First-principles data

Calculations on a neutral tin self-interstitial in SnGe₂SiSe₈ (P-4) (48 atoms per supercell, pure elements as reference) with PET-OMat-S (machine-learned potential) yield an energy of formation of 0.2 eV. Calculations on an Al₂CeGe₂(10-11) slab (P-3m1) (9.7 Å thick film) with GGA-PBEsol yield a surface formation energy of 0.8 J/m². With MS-PBEl, we obtain for Hf12In3Ga (P4/mmm) an average DOS within approximately ±0.4 eV of the Fermi level of 0.803 states/eV per atom. Calculations on the neutral aluminum vacancy (site 2 of 2) in Al₂Mg₂CaN₄ (Cm) (supercell of 27 atoms) with DD-RSH-CAM (remark: doubtful) yield a computed max. energy gap near EF of 1.755 eV. With SCAN+rVV10, we obtain for a substitutional carbon impurity at the nitrogen site (next to 3 Ta and 3 V) in VNbTa₂N₄ (P-6m2) (1 out of 16) (remark: doubtful: it includes the strain energy of another functional's geometry) a substitution energy E_sub of 2.0 eV. With MS0, we obtain for Ru substituting for Cu in 3R β-CuCNS (R3m) (1 in 8) (remark: doubtful: it includes the strain energy of another functional's geometry) a substitution energy E_sub of 2.3 eV. Calculations on a Ti₃Se₄(010) slab (C2/m) (3.5 Å thick film) with HSE06 (remark: doubtful) yield a computed bandgap of 0.4 eV. As measured, bulk Ti3Se4 (C2/m) has a band gap of 0 eV (metallic, no gap). Calculations on WPt12 (Im-3) with BLYP (remark: doubtful: it includes the strain energy of another functional's geometry) yield a heat of formation of 0.0 eV per atom. Calculations on In₃AlO₆ (Imm2) with r²SCAN yield a conduction-band effective mass of 0.23 mₑ. With HSE06, we obtain for a Mo₅WTa₆(001) slab (Immm) (6.8 Å thick film) a computed bandgap of 0.0 eV. Calculations on VCoSrBaO₆ (F-43m) with r²SCAN yield an elastic Debye temperature θD of 619.4 K. With GGA-PBEsol, we obtain for a SnLiBr₃(11-20) slab (R3c) (10.8 Å thick film) a mean nearest-neighbor separation of 2.631 Å, a slab thickness between the outermost nuclei of 9.777 Å and a smallest interatomic separation of 2.514 Å. Calculations on a (001) film of CrAl12 (about 8 Å thick, with Zn for the outermost Al) with HSEsol yield a computed bandgap of 0.0 eV. With HSE06, we obtain for the neutral calcium vacancy in Mg₅Ca₂As₃N₂ (I4/mmm) (supercell of 24 atoms) an average DOS within approximately ±0.4 eV of the Fermi level of 0.470 states/eV per atom. Calculations on FePtTe4 (P2/m) with TM yield a magnetic moment of 0.1 μB per atom. With r²SCAN, we obtain for a substitutional palladium impurity at the nickel site in GaNi₂Si (P4/mmm) (1 out of 16) a cell parameter a of 2.799 Å, a c-axis length of 5.932 Å, an average distance from the dopant site to its 13 nearest neighbors of 2.648 Å and a change in cell volume per atom of 1.865 %.